Computed values

beryllium chromium oxide BeCr2O4 (space group Fd-3m) by r2SCAN+U -> volume 8.9 Å³/atom
KHgBO3 (space group C2/c) by PBEsol -> volume 16.6 Å³/atom
barium chromium oxide BaCrO3 (space group P63/mmc) by r2SCAN+rVV10 -> volume 13.5 Å³/atom
Ti-Co-Rh compound Ti6CoRh (space group Pm-3) by PBE -> volume 15.4 Å³/atom
MgSO4 (space group Pnma) by r²SCAN -> volume 11.4 Å³/atom; vs observed: volume = 11.30 Å³/atom (4 K, diffraction)
Mg-Zr-Ni compound MgZrNi4 (space group F-43m) by r²SCAN -> volume 13.1 Å³/atom
hexagonal perovskite BaNiO3 by PBE -> volume 13.6 Å³/atom; vs observed: volume = 13.20 Å³/atom (diffraction)
manganese chromium chloride MnCrCl4 (space group Fdd2) by r2SCAN+U -> volume 22.9 Å³/atom